Simulation summary

formula	space group	system	method	remark	result	observed
Hg2PCl	P3m1	on the lattice of Cd2PCl	GGA-PBEsol	-	calculated energy gap 0.0 eV	-
TiMoCSi	R3m	+2.4% shear strain between [11-20] and [1-100]	GGA-PBEsol	-	calculated energy gap 0.0 eV	-
ZnSbPO	P4/nmm	under 3 GPa	DFT-LDA	-	calculated energy gap 0.0 eV	-
Fe2TaB4	Immm	-	PET-OMat-S (machine-learned potential)	without LO-TO splitting	highest-frequency Γ mode without LO–TO splitting 810 cm-1	-
In2GaYN4	Pm	+2% uniaxial strain along [001], other dimensions held	r²SCAN	-	average electron effective mass 0.13 m₀	-
Zn2CaP2	P-3m1	-	GGA-PBEsol	-	atomic volume 19 Å³/atom	volume = 19.31 Å³/atom (diffraction)
HgCd5Se2Te4	P3m1	-	HSE	-	calculated minimum vertical band gap 0.659 eV	-
Pb3SiS8	R-3m	+1.6% biaxial strain parallel to (0001), zero out-of-plane strain	GGA-PBEsol	-	DOS within ~0.4 eV of E_F 0.314 states/eV per atom	-